DFT results

Compound & Symmetry & measured & Method & Remark & Result \\
\hline
AgAlSe$_2$ & Amm2, no. 38 & AgAlSe2 (I-42d): band gap = 2.55 eV & LDA & - & theoretical E$_g$ 0.00 eV \\
Zn4N & Pm-3m & - & SevenNet-0 (machine-learned potential) & - & Voigt–Reuss–Hill shear modulus 9.92 GPa; modulus of elasticity (Hill average) 28.26 GPa; elastic constant C$_{11}$ 87.82 GPa; elastic constant C$_{12}$ 50.20 GPa; elastic constant C$_{44}$ 6.27 GPa; ν (Hill average) 0.425 \\
TiV$_2$Mo & Immm, no. 71 & - & HSE06 & without LO-TO splitting & top zone-centre optical mode 294 cm⁻¹ \\
Mg$_5$CdS$_2$Se$_4$ & P1, no. 1 & - & MGGAC & - & theoretical E$_g$ 3.81 eV \\